DFT results

lithium gold antimonide (Li2AuSb) (F-43m)
functional: GGA-PBEsol
mean atomic volume: 17 Å^3/atom
expt.: volume 16.71 Å³/atom (diffraction)

cobalt nickel aluminum silicide (CoNiAlSi2) (P2/m), 1 + 1 superlattice
functional: GGA-PBEsol
electronic DOS in a window of about ±0.4 eV centered on the Fermi energy: 0.247 states/eV per atom

copper iron selenide (Cu3FeSe4) (P-43m)
functional: DFT-LDA
electronic DOS in a window of about ±0.4 eV centered on the Fermi energy: 0.473 states/eV per atom
spin polarization near the Fermi level: 45.99 %
maximum site-projected spin moment: 2.499 μ_B
magnetocrystalline anisotropy per atom (positive favours an easy axis over an easy plane): 0.000 meV per atom
magneto-crystalline anisotropy energy (MAE) per volume (positive values favour an easy axis): 0.000 MJ/m³
orbital magnetic moment of the most magnetic element: 0.065 μ_B

NaTaO3 (R3c)
functional: G0W0+BSE
binding energy of the lowest Q = 0 exciton: 0.500 eV
589 nm refractive index with excitonic contributions included: 2.353